Simulation summary

* TiTaCo6 (P4/mmm), +4.5% biaxial strain in the (100) plane: TPSS total magnetic moment per atom 0.57 μB/atom
* CdMn3Se4 (P3m1): optB86b-vdW+U total magnetic moment per atom 1.88 μB/atom
* calcite-type VBO3 (R-3c), -0.5% biaxial strain in the (0001) plane: DFT-PBEsol total magnetic moment per atom 0.40 μB/atom [measured: unstrained VBO3 (R-3c): net moment 0.362 μB/atom (from static magnetisation)]
* CrC (P-6m2), on the lattice of WC: DFT (LDA) total magnetic moment per atom 0.00 μB/atom
* VPBr, 2D form, +1% biaxial strain in its plane: DFT (LDA) (remark: doubtful: the smearing may have much effect on the result) total magnetic moment per atom 0.00 μB/atom
* GdMnGe2O7 (Cmme): PBE+U total magnetic moment per atom 1.00 μB/atom
* TbO2 (Fm-3m), on the lattice of PrO2: LAK total magnetic moment per atom 2.33 μB/atom
* Sr3NbRu2O9 (Cmmm), -1% biaxial strain in the (001) plane: DFT-PBE total magnetic moment per atom 0.20 μB/atom
* Co4GeSi (Pmc21), spins ferromagnetic: DFT (r2SCAN) total magnetic moment per atom 0.52 μB/atom
* OsMnCoSi (F-43m): DFT (r2SCAN) total magnetic moment per atom 1.00 μB/atom
* MoZrTaSe6, 2D form: DFT (LDA) total magnetic moment per atom 0.00 μB/atom
* CdMn2O4 (Fddd): PBE+U total magnetic moment per atom 0.00 μB/atom
* VSeTe, 2D form, +1% biaxial strain in its plane: DFT-PBE total magnetic moment per atom 0.33 μB/atom
* Ca3Cu2FeO6 (P4/mmm), +1.5% biaxial strain in the (001) plane, other dimensions held: DFT-PBEsol total magnetic moment per atom 0.28 μB/atom
* MnFe2CoGe2 (P3m1): DFT-PBEsol total magnetic moment per atom 0.67 μB/atom
* VPt2Se6 (C2/m): r2SCAN+rVV10 total magnetic moment per atom 0.18 μB/atom
* Ba3IrMn2O9 (R3m): DFT-PBEsol total magnetic moment per atom 0.07 μB/atom
* RbCuMnS2 (I-4m2): mBJ total magnetic moment per atom 1.00 μB/atom
* HfFe2 (Fd-3m), spins ferromagnetic: DFT-PBE total magnetic moment per atom 0.98 μB/atom [measured: HfFe2 (Fd-3m): saturation moment per atom 1.12 μB (4.2 K, saturation magnetization)]
* RuIrCo (P3m1), -1% uniaxial strain along [11-20]: AM05 total magnetic moment per atom 0.00 μB/atom
* Pd4Co2Si3 (Amm2), spins ferromagnetic: PW91 total magnetic moment per atom 0.09 μB/atom
* MnBi (P63/mmc), -2.25% biaxial strain in the (11-20) plane: AM05 total magnetic moment per atom 1.67 μB/atom [measured: MnBi (P63/mmc): net moment 2.05 μB/atom (at 5 K, by magnetometry, on a single crystal)]
* Cu2FeGeSe4 (I-42m): r2SCAN+rVV10 total magnetic moment per atom 0.00 μB/atom
* HfNi2 (Fd-3m), on the lattice of HfZn2: AM05 total magnetic moment per atom 0.00 μB/atom